Computed values

optB86b-vdW gives a bilayer of PtSSe (S-Pt-Se from the bottom) on H-MoTe2 in AbA CbA stacking (sites lettered from the bottom, anions in capitals, strained to a common lattice) (remark: not checked against measurements) a valence band maximum relative to the vacuum above of -4.821 eV and a conduction band minimum relative to the vacuum above of -4.275 eV.
transition-state theory on rev-vdW-DF2//r2SCAN+rVV10 predicts that the reaction MoCl5 → MoCl4* + Cl* at a full inhibitor layer of bis(dimethylamino)dimethylsilane (bound by SiMe2(NMe2)2 + 2 H* → SiC4H13N* + C2H7N; 2.0 per nm²) on amorphous WO3 with 4.1 OH per nm² (a model of tungsten's native oxide) (1.46 nm² cell, gas at 10 Pa) (remark: not checked against measurements; a product has no bond to the surface, and might desorb; from a constrained structure, not a true saddle; one patch of a glass that a learned potential made; other bonds change too; the product can fall back, so it assumes a further step that takes 1 s; the reference layer relaxed to a lower form; with estimated vibrations) has a log10 of the net rate per site in s⁻¹, ignoring competing reactions (250 °C) of -4.3, a log10 of the net rate per site in s⁻¹, ignoring competing reactions (400 °C) of -6.4 and a log10 of the net rate per site in s⁻¹, ignoring competing reactions (550 °C) of -7.6.
rev-vdW-DF2 predicts that surface-bound CHNH on silicon-terminated Mo$_5$Si$_3$(110) has a shortest bond from adsorbate C to surface Si of 1.90 Å, a shortest bond from adsorbate C to surface Mo of 2.29 Å, a shortest bond from adsorbate N to surface Mo of 2.10 Å, a C-H bond length within the adsorbate of 1.10 Å, a C-N bond length within the adsorbate of 1.37 Å and a N-H bond length within the adsorbate of 1.03 Å.
r2SCAN+rVV10 predicts that a C atom (bonded to H and 2 C; one of 3 alike) of intact adsorbed pyridine on amorphous Si$_3$N$_4$ slab terminated by NH$_2$ (4.3 nm⁻²) and NH (4.3 nm⁻²) (coverage 0.86 per nm²) (remark: one small patch, and a learned potential made the glass; the surface is metastable, as it has a lower form) has a bond length C-H of 1.08 Å, a bond length C-C of 1.39 Å and a height above the adsorbate-free surface's top heavy atom of 2.0 Å.
rev-vdW-DF2 predicts that an ordered monolayer of the phosphonic acid C12H11O3P (R-PO(OH)2 → RPO3H* + ½ H2, R = biphenyl-4-yl) on (0001) face of bare ruthenium (3.97 molecules per nm², 2 per cell) (remark: this kind of calculation missed its lab check; such tilts were far too large) has a mean tilt of the tails from the surface normal of 12.5 degrees.
r2SCAN predicts that a Ga atom (bonded to 4 O; 3.80 Å from the defect) at interstitial H (charge +1; as a hydroxyl; nearest metals Ga at 2.4 Å, Ga at 2.4 Å, Ga at 2.9 Å, Ga at 3.1 Å and Ga at 3.7 Å) in amorphous oxide of Ga and Zn in the atomic ratio 1:1 (remark: not checked against measurements; a learned potential made the glass; without the cell's charged background, about 0.2 eV higher per unit of positive charge; with the core hole its sign may differ) has an initial-state Ga 1s binding-energy shift (relative to its element's mean in the defect-free film) of 0.45 eV and an initial-state Ga 1s binding-energy shift (relative to the same atom without the defect) of 0.06 eV.
rev-vdW-DF2//r2SCAN+rVV10 predicts that the reaction Si2H6(g) → Si2H5* + H* (dissociative adsorption; Si2H5 goes to the C atom and H to the Si atom) at the two atoms of one dimer (bare Si and bare C) on unpassivated, adsorbate-free Si(001) surface, 2×1 (2.36 nm² cell) (remark: r2SCAN+rVV10 missed its lab check on barriers) has an activation barrier (from the adsorbed state) of 0.10 eV, a transition-state energy (relative to the separated reactants) of -0.31 eV, a reverse barrier of 1.97 eV and an overall barrier (largest rise from any state to a later one) of 0.10 eV.
r2SCAN predicts that Heusler Cu2ZrAl (space group Fm-3m) has a lattice constant a of 6.2039 Å. Experimentally, Cu2ZrAl (Fm-3m) has a = 6.216 Å.
r2SCAN on r2SCAN+rVV10 geometries predicts that the reaction P-O + NH3 → P-NH2 + H-O of one molecule with one P-O bond in borophosphosilicate glass with three B and two P to 14 Si (modelled as Si28B6P4O75) (at one 1.58 Å bond picked for a low transition state and for a low product, with the attacked P bonded to 4 O, and the leaving O to 1 P and 1 Si at an angle of 122° to the bond) (remark: the same calculation in r2SCAN+rVV10 missed its lab check on reaction energies; the glass is a bond-switching model; other bonds change too) has a reaction energy (from the free gas and the empty glass, negative if favourable) of -0.45 eV.
r2SCAN gives the 11 non-hydroxyl O atoms (those within 4 Å of the defect) at interstitial H (charge -1; as a hydroxyl; nearest metals Ga at 2.4 Å, Zn at 2.8 Å, In at 2.9 Å, Ga at 3.0 Å and Ga at 3.2 Å) in amorphous InGaZnO4 of low density (5.24 g/cm³) (remark: not checked against measurements; a learned potential made the glass; it may ionize in a larger cell; metals trap two of the electrons, and in HSE06 such forms are almost never as stable as charge +1; includes a lasting rearrangement of the glass; without the cell's charged background, about 0.2 eV higher per unit of positive charge) a mean initial-state O 1s binding-energy shift (relative to the same atoms without the defect) of -0.09 eV.
rev-vdW-DF2 predicts that the reaction SiN(C(CH3)(NCH(CH3)2))(CH(CH3)2)* → iPr-amd* + Si* on Co(0001) (iPr-amd: N,N'-diisopropylacetamidinate) (remark: the barrier may be far too high, as the path may not begin at the reactant's lowest pose) has a N-Si distance in the transition state (breaking bond) of 2.56 Å, a magnitude of the transition state's imaginary frequency (rigid slab) of 127 cm-1, a net Bader charge on the adsorbate in the transition state of -0.05 e and a zero-point correction to the forward barrier of -0.07 eV.
optB88-vdW//rev-vdW-DF2 predicts that SiBr$_3$CH$_3$ on W(110) (remark: the same calculation in rev-vdW-DF2 missed its lab check on binding energies) has a harmonic free energy of adsorption at 10 Pa (200 °C) of 0.32 eV, a harmonic free energy of adsorption at 10 Pa (300 °C) of 0.57 eV and a harmonic free energy of adsorption at 10 Pa (400 °C) of 0.82 eV.
r2SCAN predicts that N on O's site in HfO2 (space group Pca21) (in its lowest form at each charge) (remark: not checked against measurements) has a lowest principal value of the elastic dipole (positive if it expands the crystal) (charge -1, Fermi level at the valence band top) of 0.8 eV, a middle principal value of the elastic dipole (positive if it expands the crystal) (charge -1, Fermi level at the valence band top) of 5.4 eV and a highest principal value of the elastic dipole (positive if it expands the crystal) (charge -1, Fermi level at the valence band top) of 5.7 eV.
TASK on r2SCAN geometries gives SiGe (F-43m) with a substitutional gallium concentration of 1.5×10²¹ cm⁻³ (6.25% of the germanium sublattice) (ordered alloy, periodic array of neutral dopants, at the undoped r2SCAN lattice, no spin-orbit coupling) (remark: the same calculation in HSE06 missed its lab check) an optical effective mass of the holes of 0.320 m_e and a unscreened plasma energy of 2.51 eV.
PBE0-D3(BJ)//ωB97X-D3(BJ) predicts that the dissociative attachment of a free electron to CH$_2$FCl (gas phase, products CH$_2$F⁻ and Cl) (remark: not checked against measurements) has a thermochemical threshold energy at 0 K of 3.55 eV.
ωB97M-V/SMD//B3LYP-D4 predicts that the aqueous-phase attack of the HF$_2$⁻ ion that cleaves the Si–N bond of Si(NH$_2$)F$_2$-NHSiH$_3$ (a cluster representing silicon nitride) (3 further explicit waters, etchant at 1 mol/L, associative path) (remark: this method missed its lab check; ωB97M-V's Si-N barriers are far below those from measured etch rates) has a Gibbs energy barrier at 25 °C (largest rise from the reactants or any minimum reached first) of 32.9 kJ/mol and a log10 of the Eyring rate per bond in s⁻¹ (25 °C, 1 mol/L of etchant) of 7.0.
r2SCAN gives an O atom (bonded to 4 In; 3.54 Å from the defect) at interstitial H (charge -1; as a hydroxyl; nearest metals In at 2.7 Å, In at 2.7 Å, In at 2.8 Å, In at 3.0 Å and In at 3.1 Å) in a-In$_2$O$_3$ (remark: such values missed their lab check; a learned potential made the glass; it may ionize in a larger cell; metals trap two of the electrons, and in HSE06 such forms are almost never as stable as charge +1) a quadrupole coupling C_Q of ¹⁷O of 2.29 MHz and a field-gradient asymmetry η of 0.73.
r2SCAN+rVV10 predicts that Si2H6 adsorbed on Si(100)-(2×1), with one H on each dimer atom (1.18 nm² cell) (remark: not checked against measurements) has a molecular adsorption energy (negative if bound) of -0.34 eV.
HSE06 on r2SCAN+rVV10 geometries predicts that wurtzite GaN with Mg on 8.33% of the cation sites and Zr on 8.33% of the cation sites (stress-free, one quasi-random Ga40Mg4Zr4N48 cell, lowest unconstrained path found for polarization reversal in 48 formula units) has a calculated band gap (at the transition state) of 2.87 eV.
r2SCAN + spin-orbit coupling + Boltzmann transport with a constant mean free path predicts that Pd$_2$B (space group Pnnm) (r2SCAN structure, axes c < a < b) (remark: not checked against measurements) has a transverse orbital magnetoresistance Δρ/ρ (averaged over three axes, with field times mean free path at 100 T nm) of 0.68 %, a transverse orbital magnetoresistance Δρ/ρ (averaged over three axes, with field times mean free path at 1000 T nm) of 20 %, a longitudinal orbital magnetoresistance Δρ/ρ (averaged over three axes, with field times mean free path at 100 T nm) of 0.15 % and a longitudinal orbital magnetoresistance Δρ/ρ (averaged over three axes, with field times mean free path at 1000 T nm) of 5.6 %.
optB88-vdW//r2SCAN+rVV10 gives the reaction Mo(NtBu)2(NMe2)2 → Mo(NtBu)2(NMe2)* + NMe2* (Mo(NtBu)2(NMe2)2 = bis(tert-butylimido)bis(dimethylamido)molybdenum) at a full inhibitor layer of acetylacetone (enol) (bound by Hacac → C5H7O2* + ½ H2; 3.4 per nm²), less one molecule per cell, on pristine (100) surface of TiN (1.78 nm² cell) (remark: not checked against measurements; a product has no bond to the surface, and might desorb) a reaction energy (from the separated reactants to the adsorbed products) of -0.23 eV.
ωB97X-D3(BJ) predicts that the gas-phase reaction MoOF4 + cyclo[OSiH2OSiH2OSiH2] → MoO(OSiH2OSiH2OSiH2F)F3 (second reactant: a molecular model of a siloxane ring of three Si; surface modeled: silica) has a Mo-F distance (reacting bond in the first reactant) of 1.84 Å, a Mo-F Mayer bond order (reacting bond in the first reactant) of 0.90, a Hirshfeld charge on the Mo in the first reactant of 1.13 e, a Si-O distance (reacting bond in the second reactant) of 1.64 Å, a Si-O Mayer bond order (reacting bond in the second reactant) of 1.11 and a Hirshfeld charge on the Si at the reaction site in the second reactant of 0.51 e.
r2SCAN predicts that D022 Al3V (space group I4/mmm) (D022 structure) (remark: not checked against measurements) has an electron-phonon coupling constant λ of 0.0865, a transport electron-phonon coupling constant λ_tr (along a) of 0.0859, a transport electron-phonon coupling constant λ_tr (along c) of 0.0966 and a logarithmic average phonon energy ω_log of 35.8 meV.
LDA gives the CsCl-type NiAl Σ3 (111)[1$\bar{1}$0] symmetric tilt boundary with Mn replacing Ni (7.04 solute atoms per nm²) a magnetic moment of the Mn solute of 2.35 μB.
CCSD(T)//ωB97X-D3(BJ) predicts that the reaction Sn(SH)$_3$(g) + e⁻ → Sn(SH)$_2$⁻(g) + SH(g) (remark: not checked against measurements) has a thermochemical threshold energy at 0 K of 0.03 eV.
r2SCAN gives an In atom (bonded to 5 O; 3.57 Å from the defect) at interstitial H (charge -1; as H on metal; nearest metals In at 1.8 Å, In at 2.0 Å, In at 2.4 Å, In at 3.2 Å and In at 3.6 Å) in amorphous In-Ga-Zn oxide (In:Ga:Zn = 4:1:1) (remark: such values missed their lab check, which had only other elements; a learned potential made the glass; the structure isn't a minimum in HSE06; usually not the lowest form at this charge; includes a lasting rearrangement of the glass) a quadrupole coupling C_Q of ¹¹⁵In of 200 MHz and a field-gradient asymmetry η of 0.80.
r2SCAN+rVV10 gives Gd-substituted polar orthorhombic Hf$_{0.5}$Zr$_{0.5}$O$_2$ with Gd on 12.5% of cation sites and 3.12% of the O sites vacant to compensate it ((111) film at +2% biaxial strain, one quasi-random Hf14Zr14Gd4O62 cell) (remark: the polar phase is strongly distorted) a mean Born effective charge of Gd of 4.01 e, a mean Born effective charge of Hf of 5.18 e, a mean Born effective charge of Zr of 5.28 e and a mean Born effective charge of O of -2.62 e.
r2SCAN predicts that an In atom (bonded to 5 O; 2.98 Å from the defect) at interstitial H (charge -1; as H on metal; nearest metals Ga at 1.5 Å, Ga at 2.5 Å, In at 2.6 Å, In at 3.0 Å and In at 3.1 Å) in amorphous In-Ga-Zn-O (In:Ga:Zn = 2:2:1) (remark: not checked against measurements; a learned potential made the glass; usually not the lowest form at this charge; includes a lasting rearrangement of the glass; without the cell's charged background, about 0.2 eV higher per unit of positive charge; with the core hole its sign may differ) has an initial-state In 1s binding-energy shift (relative to its element's mean in the defect-free film) of 0.23 eV and an initial-state In 1s binding-energy shift (relative to the same atom without the defect) of -0.01 eV.
r2SCAN predicts that boron on the silicon sublattice at the (0001) stacking fault in TaSi$_2$ (space group P6$_2$22) (with a shift of 1/6[2-1-10]) (remark: not checked against measurements) has a segregation energy (on the site nearest the fault plane, negative if bound) of 0.118 eV, a segregation energy (on the lowest site near the fault, negative if bound) of -0.013 eV and a change in the fault energy per 1% of sites (estimated for a dilute random solution) of 4.6 mJ/m².
r2SCAN-D4/SMD//B3LYP-D4 gives the aqueous Ga(OH)$_2$(H$_2$O)-AsH$_2$ + OH⁻ reaction (Ga–As cleavage, GaAs cluster model) (2 further explicit waters, etchant at 1 mol/L, hydrolysis) (remark: this method missed its lab check; the change with temperature is unreliable; the metal has fewer neighbors than in many solids, so may react far more easily than its film; the metal may hold too few waters; ωB97M-V's barriers on metals are below measured ones) a log10 of the Eyring rate per bond in s⁻¹ (80 °C, 1 mol/L of etchant) of -0.2.
optB88-vdW//rev-vdW-DF2 predicts that surface-bound SiH$_2$F$_2$ on silicon-terminated CoSi$_2$(111) (remark: the same calculation in rev-vdW-DF2 missed its lab check on binding energies) has a harmonic free energy of adsorption at 10 Pa (200 °C) of 0.81 eV, a harmonic free energy of adsorption at 10 Pa (300 °C) of 1.02 eV and a harmonic free energy of adsorption at 10 Pa (400 °C) of 1.23 eV.
B2GP-PLYP-D3(BJ)//ωB97X-D3(BJ) gives the gas-phase electron-impact dissociative ionization e + ZrOI$_2$ → ZrOI⁺ + I + 2e (remark: not checked against measurements; includes a large, rough spin-orbit shift) a thermochemical threshold energy at 0 K of 10.76 eV.